Ru2Ag2AlAs in P4mm by GGA-PBEsol → DOS near E_F (about ±0.2 eV) 0.918 states/eV per atom
In6WO12 in R-3 by GGA-PBEsol → E_form -1.78 eV per atom
Ge2SSe3 in C2 by PET-MAD-S 1.6 (machine-learned potential) → softest optical mode frequency at q = 0 (negative if unstable) 60.73 cm⁻¹
TaSbF in P3m1 by rev-vdW-DF2 → DOS near E_F (about ±0.2 eV) 0.377 states/eV per atom, average Fermi velocity 5.879 10⁵ m/s
TiNiSi2 in P4/mmm, +3% biaxial strain in the (001) plane, other dimensions held by GGA-PBEsol (remark: without LO-TO splitting) → highest-frequency Γ mode without LO–TO splitting 376 cm⁻¹
defect chalcopyrite cadmium thioaluminate in I-4, +1% biaxial strain in the (110) plane by PET-MAD-S 1.6+D3(BJ) (machine-learned potential) → cell volume per atom 22.5 Å³ per atom; vs experimental value: unstrained CdAl2S4 (I-4): volume = 22.82 Å³/atom (diffraction)
Zn6GaSb in P-6m2 by PET-OMAD-S (machine-learned potential) → softest optical mode frequency at q = 0 (negative if unstable) 12.91 cm⁻¹
Ga2AlAs3 in Imm2 by GGA-PBE → average electron effective mass 0.04 m0
TaNbN in P3m1 by GGA-PBEsol → cell volume per atom 13.3 Å³ per atom
Co in Fm-3m, +1% uniaxial strain along [111] by r²SCAN → calculated band-gap energy 0.00 eV; vs experimental value: unstrained Co (A1, Fm-3m): band gap = 0 eV (metallic, no gap)
YAl2N3 in P-3m1 by PET-OMAD-S (machine-learned potential) → cell volume per atom 10.2 Å³ per atom
CdZn5S6 in P3m1, at 1 GPa by GGA-PBEsol → average electron effective mass 0.17 m0
Cs2In2Br3F3 in R3m, +3.6% biaxial strain in the (0001) plane, other dimensions held by DFT-LDA → average electron effective mass 0.65 m0
hexagonal zinc sulfide by GGA-PBE → cell parameter a 3.843 Å, unit cell dimension c 6.302 Å, density 4.016 g/cm^3, average nearest-neighbor distance 2.355 Å; vs experimental value: a = 3.81, c = 6.26 Å (α, 300 K), density = 4.09 g/cm³ (wurtzite 2H, X-ray density)
wurtzite indium phosphide, +2% biaxial strain in the (0001) plane by HSE03 → calculated band-gap energy 1.23 eV; vs experimental value: InP (P63mc): band gap = 1.42 eV (nanostructure, 300 K, photoluminescence)
orthorhombic zinc germanium nitride in Pna21, -1.5% biaxial strain in the (100) plane, other dimensions held by GGA-PBE → calculated direct band gap 1.860 eV; vs experimental value: unstrained ZnGeN2 (orthorhombic, Pna21): band gap = 3.3 eV (direct)
WSSe, two-dimensional structure, +3.2% biaxial strain in its plane by PBEsol+SOC → E_strain 29.16 meV atom⁻¹, mean in-plane stress (σ_xx + σ_yy)/2 (negative in compression) 4.681 N/m
Ta2Sb in P63/mmc by SCAN → DOS near E_F (about ±0.2 eV) 0.668 states/eV per atom
Al2PAs in R3m, +3% uniaxial strain along [0001] by DFT-LDA → hole eff. mass (directional harmonic avg.) 0.256 m0, E_strain 8.390 meV atom⁻¹, axial stress under uniaxial loading (tensile positive) 4.244 GPa
WS2 in P63/mmc, -3% biaxial strain in the (0001) plane by PBE+D3(BJ) (remark: without LO-TO splitting) → highest-frequency Γ mode without LO–TO splitting 450 cm⁻¹; vs experimental value: WS2 (P63/mmc): highest zone-centre phonon = 438 cm⁻¹ (at 300 K, by infrared reflectance, on a pressed pellet)
HfSnS4 in P-3m1, at 1 GPa by PBE0 → calculated band-gap energy 2.30 eV
Pb2TiSnO6 in I4/m by DFT-LDA → average electron effective mass 0.33 m0
aluminum tantalate in Cmmm by MACE-MPA-0+D3(BJ) (machine-learned potential) → E_form -3.10 eV per atom
Bi2FeAlO6 in R-3 by GGA-PBE → cell volume per atom 12.0 Å³ per atom
W3MoSe6Te2 in Pmm2, +2% uniaxial strain along [001] by PBE+D3(BJ) → hole eff. mass (directional harmonic avg.) 0.988 m0, E_strain 4.135 meV atom⁻¹, axial stress under uniaxial loading (tensile positive) 3.166 GPa
MoSeTe in P-6m2, +0.75% uniaxial strain along [1-100] by optB88-vdW → cell volume per atom 24.4 Å³ per atom
TlLi3H8N4 in I-4 by vdW-DF-C09 (remark: doubtful: it includes the strain energy of another functional's geometry) → E_form -0.49 eV per atom
HfTaNb2N4 in P2/m by DFT-LDA → cell parameter a 5.359 Å, unit cell dimension b 3.107 Å, unit cell dimension c 5.361 Å, density 11.87 g/cm^3, average nearest-neighbor distance 2.177 Å, conventional unit cell angle β 109.6 °
Ti3Pt in Pm-3n by RPBE → DOS near E_F (about ±0.2 eV) 1.232 states/eV per atom
Pb3ZrSn2O9 in Cmm2 by MACE-MPA-0 (machine-learned potential) → cell volume per atom 14.6 Å³ per atom
ScVMo2 in P2/m by DFT-LDA → calculated band-gap energy 0.00 eV
MnFe2Ni9 in P4/mmm, +1% biaxial strain in the (001) plane, other dimensions held by GGA-PBEsol → average nearest-neighbor distance 2.470 Å, distance from manganese to the closest atom in its first coordination shell 2.496 Å, longest Mn bond length in the first coordination shell 2.509 Å